First-principles data

We ran r2SCAN+D4 on ordered LiI0.5Br0.5 in P4/nmm (remark: without LO-TO splitting) and found that its highest phonon wavenumber at q = 0 (without LO–TO splitting) is 297 cm⁻¹.
We ran r2SCAN on Cs3Ta3O6(BO3)2 in P31m (remark: without LO-TO splitting) and found that its highest phonon wavenumber at q = 0 (without LO–TO splitting) is 1235 cm⁻¹.
We ran r2SCAN+rVV10 on TlAuCl4 in C2/c (remark: without LO-TO splitting) and found that its highest phonon wavenumber at q = 0 (without LO–TO splitting) is 354 cm⁻¹.
We ran r2SCAN on NbVO5 in Pna21 (remark: without LO-TO splitting) and found that its highest phonon wavenumber at q = 0 (without LO–TO splitting) is 1044 cm⁻¹.
Measurements on KN3 (I4/mcm) find a highest zone-centre phonon of 2030 cm⁻¹ (powder, IR spectroscopy). When KN3 in P2/m is calculated with r2SCAN (remark: without LO-TO splitting), the highest phonon wavenumber at q = 0 (without LO–TO splitting) is 2151 cm⁻¹.
We ran r2SCAN on YPaPoO6 in C2/m (remark: without LO-TO splitting) and found that its highest phonon wavenumber at q = 0 (without LO–TO splitting) is 628 cm⁻¹.
When ThVN3 in R3c is calculated with r2SCAN (remark: without LO-TO splitting), the highest phonon wavenumber at q = 0 (without LO–TO splitting) is 880 cm⁻¹.
We ran r2SCAN on CsLi2Cl3 in Imm2 (remark: without LO-TO splitting) and found that its highest phonon wavenumber at q = 0 (without LO–TO splitting) is 385 cm⁻¹.
In the lab, V2O5 (Pmmn) shows a highest zone-centre phonon of 992 cm⁻¹ (Raman spectroscopy). When V2O5 in P4/nmm is calculated with r2SCAN+rVV10 (remark: without LO-TO splitting), the highest phonon wavenumber at q = 0 (without LO–TO splitting) is 1027 cm⁻¹.
When Sc3AsO6 in I213 is calculated with r2SCAN+D4 (remark: without LO-TO splitting), the highest phonon wavenumber at q = 0 (without LO–TO splitting) is 684 cm⁻¹.
When CrO3 in Cmcm is calculated with r2SCAN+rVV10 (remark: without LO-TO splitting), the highest phonon wavenumber at q = 0 (without LO–TO splitting) is 1063 cm⁻¹.
We ran r2SCAN on Na4Cu2OTe2 in I4/mmm (remark: without LO-TO splitting) and found that its highest phonon wavenumber at q = 0 (without LO–TO splitting) is 775 cm⁻¹.
We ran r2SCAN+rVV10 on LiSrAs in P63/mmc (remark: without LO-TO splitting) and found that its highest phonon wavenumber at q = 0 (without LO–TO splitting) is 393 cm⁻¹.
When YZn3P3 in R3m is calculated with r2SCAN (remark: without LO-TO splitting), the highest phonon wavenumber at q = 0 (without LO–TO splitting) is 353 cm⁻¹.
When ordered K0.5Na0.5NbO3 in R3m is calculated with r2SCAN (remark: without LO-TO splitting), the highest phonon wavenumber at q = 0 (without LO–TO splitting) is 924 cm⁻¹.
We ran r2SCAN+rVV10 on Sr(ClO3)2 in Fdd2 (remark: without LO-TO splitting) and found that its highest phonon wavenumber at q = 0 (without LO–TO splitting) is 1038 cm⁻¹.
We ran r2SCAN on Sr3O(O2)2 in I4/mmm (remark: without LO-TO splitting) and found that its highest phonon wavenumber at q = 0 (without LO–TO splitting) is 959 cm⁻¹.
When Ba2ZnTeO6 in Fm-3m is calculated with r2SCAN (remark: without LO-TO splitting), the highest phonon wavenumber at q = 0 (without LO–TO splitting) is 697 cm⁻¹.
When MgTlSb in Pnma is calculated with r2SCAN+rVV10 (remark: without LO-TO splitting), the highest phonon wavenumber at q = 0 (without LO–TO splitting) is 240 cm⁻¹.
When Zr2TiGeO8 in Cmm2 is calculated with r2SCAN (remark: without LO-TO splitting), the highest phonon wavenumber at q = 0 (without LO–TO splitting) is 802 cm⁻¹.
We ran r2SCAN on Sr(SCN)2 in C2/c (remark: without LO-TO splitting) and found that its highest phonon wavenumber at q = 0 (without LO–TO splitting) is 2098 cm⁻¹.
When Na3LuF6 in R3 is calculated with r2SCAN+rVV10 (remark: without LO-TO splitting), the highest phonon wavenumber at q = 0 (without LO–TO splitting) is 480 cm⁻¹.
When Tl2Te2Se in Pnma is calculated with r2SCAN (remark: without LO-TO splitting), the highest phonon wavenumber at q = 0 (without LO–TO splitting) is 176 cm⁻¹.
We ran r2SCAN on SrNb2O6 in Pmc21 (remark: without LO-TO splitting) and found that its highest phonon wavenumber at q = 0 (without LO–TO splitting) is 934 cm⁻¹.
We ran PBEsol on RbLiTiO3 in Cmcm (remark: without LO-TO splitting) and found that its highest phonon wavenumber at q = 0 (without LO–TO splitting) is 800 cm⁻¹.
When RbYTe2 in P63/mmc is calculated with r2SCAN+rVV10 (remark: without LO-TO splitting), the highest phonon wavenumber at q = 0 (without LO–TO splitting) is 195 cm⁻¹.
When CsRb2LuF6 in P21 is calculated with r2SCAN (remark: without LO-TO splitting), the highest phonon wavenumber at q = 0 (without LO–TO splitting) is 478 cm⁻¹.
We ran r2SCAN on TlYS2 in R-3m (remark: without LO-TO splitting) and found that its highest phonon wavenumber at q = 0 (without LO–TO splitting) is 271 cm⁻¹.
We ran r2SCAN on NaCdVO4 in Cmcm (remark: without LO-TO splitting) and found that its highest phonon wavenumber at q = 0 (without LO–TO splitting) is 900 cm⁻¹.
When Cs2Sr2W3O12 in P213 is calculated with r2SCAN (remark: without LO-TO splitting), the highest phonon wavenumber at q = 0 (without LO–TO splitting) is 975 cm⁻¹.
When Ca3Sc2Ge3O12 in Ia-3d is calculated with r2SCAN (remark: without LO-TO splitting), the highest phonon wavenumber at q = 0 (without LO–TO splitting) is 826 cm⁻¹.
When CsTlRe2O8 in R-3 is calculated with r2SCAN+rVV10 (remark: without LO-TO splitting), the highest phonon wavenumber at q = 0 (without LO–TO splitting) is 992 cm⁻¹.